Simulation summary

crystal & space group & system & expt. & method & mean atomic volume [Å^3/atom] \\
\hline
hexagonal ScMo$_{3}$O$_{7}$(OH) & P6$_{3}$mc & - & - & r2SCAN+U & 11.1 \\
GeSe & Pnnm & - & GeSe (Pnma): volume 22.57 Å³/atom (diffraction) & r2SCAN+rVV10 & 24.1 \\
tetragonal Pd$_{5}$SnGe$_{2}$ & I4/mcm & - & - & r2SCAN & 15.8 \\
α-SnO & - & - & volume 18.13 Å³/atom (296 K, diffraction) & r2SCANh & 17.8 \\
orthorhombic AsO$_{2}$ & Pnma & - & volume 13.63 Å³/atom (diffraction) & r2SCAN+rVV10 & 13.4 \\
tetragonal HfZrVTe$_{2}$ & I4mm & - & - & r2SCAN+D4 & 24.2 \\
Be2Ni3O8 & R-3m & - & - & r2SCAN+U+rVV10 & 8.2 \\
tetragonal MgRu & P4/mmm & spin-unpolarized & - & r2SCAN & 15.2 \\